Computed values

DFT-r2SCAN predicts that trigonal AsGa3N2 [P3m1, no. 156] (-1% biaxial strain in the (0001) plane) has a relative change in the (0001) interplanar spacing of 0.489 %.
HSE06+D3(BJ)-ATM gives zinc oxide (ZnO) (on the lattice of MgO) a theoretical energy band gap of 2.6 eV. Experiment gives unstrained ZnO (wurtzite, P63mc) a band gap of 3.2 eV.
WC gives rhombohedral AlAs3Ga6P4 [R3m, no. 160] a theoretical energy band gap of 1.0 eV.
revPBE gives trigonal C2MoSi [P3m1, no. 156] (P3m1 order with 38% unlike pairs) (remark: doubtful: it includes the strain energy of another functional's geometry) a formation energy per atom of 0.2 eV atom⁻¹.
HSE03 predicts that trigonal Al2N3Y [P-3m1, no. 164] has a theoretical Eg^dir of 2.323 eV.
HSE06@PBE gives monoclinic CsH2O4Sb [P2_1, no. 4] (-2.25% biaxial strain in the (001) plane) a theoretical Eg^dir of 4.609 eV.
PW91 predicts that orthorhombic HfMo2N4Zr [Pmm2, no. 25] has a DOS near EF (about ±0.2 eV) of 0.589 states/eV per atom.
DFT-PBE predicts that MnFe2Ni3 [P2/m] (+3% biaxial strain in the (001) plane, other dimensions held) has a total magnetic moment per atom of 1.8 μB/atom.
DFT-PBE predicts that orthorhombic GeO4Sn [Cmmm, no. 65] (+2% biaxial strain in the (001) plane) has a volume of 11 A^3/atom.
PBE+D3(BJ) gives monoclinic Se4SnTi [P2/m, no. 10] a formation energy per atom of -0.7 eV atom⁻¹.
MACE-MPA-0 (machine-learned potential) predicts that orthorhombic IrO4Pt [Pmmm, no. 47] (-1% biaxial strain in the (001) plane) has a volume of 11 A^3/atom.
revPBE gives AgCuBr2 [R3m] an electron band mass of 0.22 m_e.
r²SCAN+rVV10 predicts that MnNi2Zn [Pmmm] (+4.5% shear strain between [010] and [100]) has a DOS near EF (about ±0.2 eV) of 0.358 states/eV per atom, an average electron speed at the Fermi level of 5.840 10⁵ m/s, a near-EF spin polarization of -0.17 % and a largest atomic spin magnetic moment of 3.723 μ_B.
DFT-r2SCAN gives stannite Cu2GeHgS4 (+0.75% uniaxial strain along [110]) a volume of 20 A^3/atom. Experiment gives unstrained Cu2GeHgS4 (I-42m) a volume of 19.84 Å³/atom (diffraction).
DFT-PBEsol gives a nanosheet of S4TaW (-1.5% uniaxial strain in its plane, at right angles to a shortest lattice vector) an electron work function of 5.9 eV.
DFT-PBE predicts that monoclinic CoIr2Ru [C2/m, no. 12] (-1.6% biaxial strain in the (001) plane) has a longest Ir bond length in the first coordination shell of 2.711 Å and a relative change in the (001) interplanar spacing of 1.111 %.